According to SCAN, InN has a unit-cell edge length a of 3.541 Å and a lattice constant c of 5.718 Å. In the lab, InN (P63mc) shows a = 3.545, c = 5.703 Å (wurtzite, 298 K). At the rev-vdW-DF2 level, L21-Ni$_{2}$TiAl shows a unit-cell edge length a of 5.865 Å. In experiments on it, a = 5.87 Å. According to vdW-DF3-opt2, Fe2CoGa (F-43m) has a unit-cell edge length a of 5.677 Å. According to MS2, pyrophanite (MnTiO3) (R-3) has a unit-cell edge length a of 5.110 Å and a lattice constant c of 14.212 Å. Measurements on it find a = 5.155, c = 14.18 Å (pyrophanite, ilmenite type, 298 K, X-ray diffraction).